Simulation summary

PET-OMAD-S (machine-learned potential) predicts that CdAs2O6 (space group P-31m) has an average lattice thermal conductivity at 300 K of 9.649 W/m-K, a lattice thermal conductivity perpendicular to the c axis at 300 K of 11.75 W/m-K, a lattice contribution to the c-axis thermal conductivity at 300 K of 5.445 W/m-K and a lattice thermal conductivity (κ_xx + κ_yy + κ_zz)/3 at 300 K with one isotope per element of 9.769 W/m-K.

PET-MAD-S 1.6 (machine-learned potential) predicts that the beryllium zinc sulfide BeZnS2 (space group R3m) (+0.5% axial strain in the [0001] direction) has an average lattice thermal conductivity at 300 K of 28.38 W/m-K, a lattice thermal conductivity perpendicular to the c axis at 300 K of 30.31 W/m-K, a lattice contribution to the c-axis thermal conductivity at 300 K of 24.51 W/m-K and a lattice thermal conductivity (κ_xx + κ_yy + κ_zz)/3 at 300 K with one isotope per element of 30.64 W/m-K.

PET-OMat-S (machine-learned potential) predicts that delafossite copper aluminum oxide (space group R-3m) has an average lattice thermal conductivity at 300 K of 47.20 W/m-K, a lattice thermal conductivity perpendicular to the c axis at 300 K of 41.35 W/m-K, a lattice contribution to the c-axis thermal conductivity at 300 K of 58.89 W/m-K and a lattice thermal conductivity (κ_xx + κ_yy + κ_zz)/3 at 300 K with one isotope per element of 47.77 W/m-K. Measurements on CuAlO2 (R-3m) find a thermal conductivity of 3.5 W/(m K) (delafossite, 298 K, bulk material) and a thermal conductivity of 3.5 W/(m K) (delafossite, 298 K).

PET-MAD-S 1.6 (machine-learned potential) predicts that 3C-silicon carbide (space group F-43m) (+1% axial strain in the [110] direction) has an average lattice thermal conductivity at 300 K of 456.0 W/m-K and a lattice thermal conductivity (κ_xx + κ_yy + κ_zz)/3 at 300 K with one isotope per element of 518.0 W/m-K. Experiment gives unstrained SiC (β (3C), F-43m) a thermal conductivity of 490 W/(m K) (single crystal, 300 K).

PET-OMat-S (machine-learned potential) predicts that barium zinc tungstate (Ba2ZnWO6) (space group Fm-3m) (8 GPa) has an average lattice thermal conductivity at 300 K of 5.522 W/m-K and a lattice thermal conductivity (κ_xx + κ_yy + κ_zz)/3 at 300 K with one isotope per element of 5.577 W/m-K.

PET-OMat-S (machine-learned potential) predicts that cubic zinc selenide (-2% axial strain in the [001] direction) has an average lattice thermal conductivity at 300 K of 15.84 W/m-K, a lattice thermal conductivity perpendicular to the c axis at 300 K of 15.83 W/m-K, a lattice contribution to the c-axis thermal conductivity at 300 K of 15.85 W/m-K and a lattice thermal conductivity (κ_xx + κ_yy + κ_zz)/3 at 300 K with one isotope per element of 16.66 W/m-K. Experimentally, unstrained ZnSe (F-43m) has a thermal conductivity of 19 W/(m K) (300 K), a thermal conductivity of 18 W/(m K) (polycrystal, CVD) and a thermal conductivity of 0.19 W/(cm K), or 19 W/(m K) (298 K).

PET-OMAD-S (machine-learned potential) predicts that marcasite iron disulfide (15 GPa) has an average lattice thermal conductivity at 300 K of 104.6 W/m-K and a lattice thermal conductivity (κ_xx + κ_yy + κ_zz)/3 at 300 K with one isotope per element of 112.6 W/m-K. In experiments on FeS2 (Pa-3) at ambient pressure, the thermal conductivity is 48 W/(m K) (300 K, steady-state longitudinal heat flow).

PET-OMat-S (machine-learned potential) gives O3-NaRhO2 (space group R-3m) (-3% biaxial strain in the (0001) plane) an average lattice thermal conductivity at 300 K of 31.16 W/m-K, a lattice thermal conductivity perpendicular to the c axis at 300 K of 43.30 W/m-K, a lattice contribution to the c-axis thermal conductivity at 300 K of 6.886 W/m-K and a lattice thermal conductivity (κ_xx + κ_yy + κ_zz)/3 at 300 K with one isotope per element of 31.20 W/m-K.

PET-OMAD-S (machine-learned potential) predicts that antiperovskite Ca3NSb (under biaxial strain of -2% in the (111) plane) has an average lattice thermal conductivity at 300 K of 6.529 W/m-K, a lattice thermal conductivity perpendicular to the c axis at 300 K of 6.761 W/m-K, a lattice contribution to the c-axis thermal conductivity at 300 K of 6.063 W/m-K and a lattice thermal conductivity (κ_xx + κ_yy + κ_zz)/3 at 300 K with one isotope per element of 6.643 W/m-K.

GGA-PBEsol gives gallium fluoride (GaF3) (space group R-3c) (remark: doubtful) an average lattice thermal conductivity at 300 K of 9.311 W/m-K, a lattice thermal conductivity perpendicular to the c axis at 300 K of 8.019 W/m-K, a lattice contribution to the c-axis thermal conductivity at 300 K of 11.89 W/m-K and a lattice thermal conductivity (κ_xx + κ_yy + κ_zz)/3 at 300 K with one isotope per element of 9.335 W/m-K.

PET-OMAD-S (machine-learned potential) predicts that wurtzite zinc telluride (1.5 GPa) has an average lattice thermal conductivity at 300 K of 16.75 W/m-K, a lattice thermal conductivity perpendicular to the c axis at 300 K of 16.01 W/m-K, a lattice contribution to the c-axis thermal conductivity at 300 K of 18.22 W/m-K and a lattice thermal conductivity (κ_xx + κ_yy + κ_zz)/3 at 300 K with one isotope per element of 17.53 W/m-K. As measured, ZnTe (F-43m) at ambient pressure has a thermal conductivity of 13.21 W/(m K) (295 K, photopyroelectric diffusivity and effusivity) and a thermal conductivity of 18 W/(m K) (300 K). As measured, ZnTe (cubic, F-43m) at ambient pressure has a thermal conductivity of 0.18 W/(cm K), or 18 W/(m K) (300 K).

PET-MAD-S 1.6 (machine-learned potential) gives antifluorite Na2S (space group Fm-3m) (at 2 GPa) an average lattice thermal conductivity at 300 K of 11.74 W/m-K and a lattice thermal conductivity (κ_xx + κ_yy + κ_zz)/3 at 300 K with one isotope per element of 11.79 W/m-K.

PET-OMAD-S (machine-learned potential) gives CaBe2N2 (space group I4/mcm) an average lattice thermal conductivity at 300 K of 13.37 W/m-K, a lattice thermal conductivity perpendicular to the c axis at 300 K of 17.18 W/m-K, a lattice contribution to the c-axis thermal conductivity at 300 K of 5.741 W/m-K and a lattice thermal conductivity (κ_xx + κ_yy + κ_zz)/3 at 300 K with one isotope per element of 13.58 W/m-K.

PET-MAD-S 1.6 (machine-learned potential) predicts that the gallium aluminum phosphide GaAlP2 (space group P-4m2) has an average lattice thermal conductivity at 300 K of 48.76 W/m-K, a lattice thermal conductivity perpendicular to the c axis at 300 K of 53.56 W/m-K, a lattice contribution to the c-axis thermal conductivity at 300 K of 39.15 W/m-K and a lattice thermal conductivity (κ_xx + κ_yy + κ_zz)/3 at 300 K with one isotope per element of 50.14 W/m-K.

GGA-PBEsol predicts that cubic boron arsenide (space group F-43m) (10 GPa) has an average lattice thermal conductivity at 300 K of 1223 W/m-K and a lattice thermal conductivity (κ_xx + κ_yy + κ_zz)/3 at 300 K with one isotope per element of 1387 W/m-K. In experiments on BAs (F-43m) at ambient pressure, the thermal conductivity is 1320 W/(m K) (295 K).

PET-OMat-S (machine-learned potential) gives AlBN2 (space group Pmc2_1) an average lattice thermal conductivity at 300 K of 51.92 W/m-K and a lattice thermal conductivity (κ_xx + κ_yy + κ_zz)/3 at 300 K with one isotope per element of 52.72 W/m-K.

PET-OMAD-S (machine-learned potential) gives NaTlO2 (space group R-3m) an average lattice thermal conductivity at 300 K of 4.652 W/m-K, a lattice thermal conductivity perpendicular to the c axis at 300 K of 5.223 W/m-K, a lattice contribution to the c-axis thermal conductivity at 300 K of 3.511 W/m-K and a lattice thermal conductivity (κ_xx + κ_yy + κ_zz)/3 at 300 K with one isotope per element of 4.657 W/m-K.

PET-MAD-S 1.6+D3(BJ) (machine-learned potential) predicts that the sodium zinc arsenide NaZnAs (space group P4/nmm) (under biaxial strain of -0.75% in the (001) plane) has an average lattice thermal conductivity at 300 K of 3.285 W/m-K, a lattice thermal conductivity perpendicular to the c axis at 300 K of 3.895 W/m-K, a lattice contribution to the c-axis thermal conductivity at 300 K of 2.065 W/m-K and a lattice thermal conductivity (κ_xx + κ_yy + κ_zz)/3 at 300 K with one isotope per element of 3.312 W/m-K.

PET-OMAD-S (machine-learned potential) predicts that beta-SrCN2 (space group R-3m) (-1.6% biaxial strain in the (0001) plane) has an average lattice thermal conductivity at 300 K of 10.28 W/m-K, a lattice thermal conductivity perpendicular to the c axis at 300 K of 10.02 W/m-K, a lattice contribution to the c-axis thermal conductivity at 300 K of 10.79 W/m-K and a lattice thermal conductivity (κ_xx + κ_yy + κ_zz)/3 at 300 K with one isotope per element of 10.32 W/m-K.

PET-OMat-S (machine-learned potential) gives zinc-blende aluminum arsenide (-2% axial strain in the [111] direction) an average lattice thermal conductivity at 300 K of 73.24 W/m-K, a lattice thermal conductivity perpendicular to the c axis at 300 K of 73.54 W/m-K, a lattice contribution to the c-axis thermal conductivity at 300 K of 72.64 W/m-K and a lattice thermal conductivity (κ_xx + κ_yy + κ_zz)/3 at 300 K with one isotope per element of 73.24 W/m-K. Experimentally, unstrained AlAs (F-43m) has a thermal conductivity of 0.91 W/(cm K), or 91 W/(m K). Experimentally, unstrained AlAs (sphalerite, F-43m) has a thermal conductivity of 84 W/(m K) (300 K). Experimentally, unstrained AlAs (zincblende, F-43m) has a thermal conductivity of 91 W/(m K) (298 K).

PET-MAD-S 1.6 (machine-learned potential) predicts that GaAlN2 (space group P3m1) has an average lattice thermal conductivity at 300 K of 160.8 W/m-K, a lattice thermal conductivity perpendicular to the c axis at 300 K of 182.7 W/m-K, a lattice contribution to the c-axis thermal conductivity at 300 K of 117.1 W/m-K and a lattice thermal conductivity (κ_xx + κ_yy + κ_zz)/3 at 300 K with one isotope per element of 172.6 W/m-K.

PET-OMAD-S (machine-learned potential) gives wurtzite zinc sulfide an average lattice thermal conductivity at 300 K of 42.96 W/m-K, a lattice thermal conductivity perpendicular to the c axis at 300 K of 42.17 W/m-K, a lattice contribution to the c-axis thermal conductivity at 300 K of 44.54 W/m-K and a lattice thermal conductivity (κ_xx + κ_yy + κ_zz)/3 at 300 K with one isotope per element of 48.97 W/m-K. Experimentally, ZnS (cubic, F-43m) has a thermal conductivity of 0.27 W/(cm K) (300 K). Experimentally, ZnS (wurtzite, P63mc) has a thermal conductivity of 27 W/(m K) (in the basal plane).

GGA-PBEsol gives lonsdaleite silicon (8 GPa) (remark: doubtful) an average lattice thermal conductivity at 300 K of 74.86 W/m-K, a lattice thermal conductivity perpendicular to the c axis at 300 K of 79.17 W/m-K, a lattice contribution to the c-axis thermal conductivity at 300 K of 66.23 W/m-K and a lattice thermal conductivity (κ_xx + κ_yy + κ_zz)/3 at 300 K with one isotope per element of 78.68 W/m-K. Experiment gives Si (cubic, Fd-3m) at ambient pressure a thermal conductivity of 149 W/(m K) (single crystal). Experiment gives Si (diamond cubic, Fd-3m) at ambient pressure a thermal conductivity of 150 W/(m K) (300 K).

PET-OMAD-S (machine-learned potential) gives zinc-blende gallium phosphide (under biaxial strain of -1.5% in the (001) plane) an average lattice thermal conductivity at 300 K of 104.0 W/m-K, a lattice thermal conductivity perpendicular to the c axis at 300 K of 101.1 W/m-K, a lattice contribution to the c-axis thermal conductivity at 300 K of 109.7 W/m-K and a lattice thermal conductivity (κ_xx + κ_yy + κ_zz)/3 at 300 K with one isotope per element of 116.7 W/m-K. Experiment gives unstrained GaP (F-43m) a thermal conductivity of 77 W/(m K) (300 K, handbook value). Experiment gives unstrained GaP (cubic, F-43m) a thermal conductivity of 0.77 W/(cm K) (300 K). Experiment gives unstrained GaP (zincblende, F-43m) a thermal conductivity of 110 W/(m K) (298 K).

PET-OMat-S (machine-learned potential) gives In2AlN3 (space group Imm2) an average lattice thermal conductivity at 300 K of 59.38 W/m-K and a lattice thermal conductivity (κ_xx + κ_yy + κ_zz)/3 at 300 K with one isotope per element of 59.97 W/m-K.

PET-MAD-S 1.6 (machine-learned potential) gives LaOCl (space group P4/nmm) (at 1.5 GPa) an average lattice thermal conductivity at 300 K of 6.952 W/m-K, a lattice thermal conductivity perpendicular to the c axis at 300 K of 9.126 W/m-K, a lattice contribution to the c-axis thermal conductivity at 300 K of 2.602 W/m-K and a lattice thermal conductivity (κ_xx + κ_yy + κ_zz)/3 at 300 K with one isotope per element of 7.035 W/m-K.

PET-MAD-S 1.6 (machine-learned potential) gives rock-salt lithium fluoride (3 GPa) an average lattice thermal conductivity at 300 K of 20.12 W/m-K and a lattice thermal conductivity (κ_xx + κ_yy + κ_zz)/3 at 300 K with one isotope per element of 20.30 W/m-K. As measured, LiF (Fm-3m) at ambient pressure has a thermal conductivity of 11.3 W/(m K) (300 K).

GGA-PBEsol predicts that rhombohedral barium titanate (space group R3m) (remark: doubtful) has an average lattice thermal conductivity at 300 K of 5.535 W/m-K, a lattice contribution to the c-axis thermal conductivity at 300 K of 5.227 W/m-K and a lattice thermal conductivity (κ_xx + κ_yy + κ_zz)/3 at 300 K with one isotope per element of 5.555 W/m-K. When BaTiO3 (P4mm) is measured, the thermal conductivity is 3 W/(m K) (ceramic) and the thermal conductivity is 2.7 W/(m K) (single crystal, along c, 295 K, scanning thermal microscopy).

PET-OMat-S (machine-learned potential) predicts that dolomite CaMgC2O6 (under biaxial strain of -2% in the (0001) plane) has an average lattice thermal conductivity at 300 K of 6.650 W/m-K, a lattice thermal conductivity perpendicular to the c axis at 300 K of 7.050 W/m-K, a lattice contribution to the c-axis thermal conductivity at 300 K of 5.850 W/m-K and a lattice thermal conductivity (κ_xx + κ_yy + κ_zz)/3 at 300 K with one isotope per element of 6.693 W/m-K. Measurements on unstrained CaMgC2O6 (dolomite, R-3) find a thermal conductivity of 5.5 W/(m K) (polycrystal, 298 K, average over crystal orientations), a thermal conductivity of 4.7 W/(m K) (single crystal, in the basal plane, 298 K) and a thermal conductivity of 4.3 W/(m K) (single crystal, along c, 298 K).

PET-OMat-S (machine-learned potential) predicts that LiZnP (space group F-43m) (at 8 GPa) has an average lattice thermal conductivity at 300 K of 19.59 W/m-K and a lattice thermal conductivity (κ_xx + κ_yy + κ_zz)/3 at 300 K with one isotope per element of 20.51 W/m-K.

PET-OMat-S+D3(BJ) (machine-learned potential) gives hexagonal lanthanum oxysulfide (4 GPa) an average lattice thermal conductivity at 300 K of 15.37 W/m-K, a lattice thermal conductivity perpendicular to the c axis at 300 K of 16.69 W/m-K, a lattice contribution to the c-axis thermal conductivity at 300 K of 12.72 W/m-K and a lattice thermal conductivity (κ_xx + κ_yy + κ_zz)/3 at 300 K with one isotope per element of 15.39 W/m-K. Experimentally, La2O2S (hexagonal, P-3m1) at ambient pressure has a thermal conductivity of 0.05 W/(cm K) (single crystal).

PET-MAD-S 1.6 (machine-learned potential) gives BAlP2 (space group P-4m2) an average lattice thermal conductivity at 300 K of 107.1 W/m-K, a lattice thermal conductivity perpendicular to the c axis at 300 K of 113.9 W/m-K, a lattice contribution to the c-axis thermal conductivity at 300 K of 93.33 W/m-K and a lattice thermal conductivity (κ_xx + κ_yy + κ_zz)/3 at 300 K with one isotope per element of 108.8 W/m-K.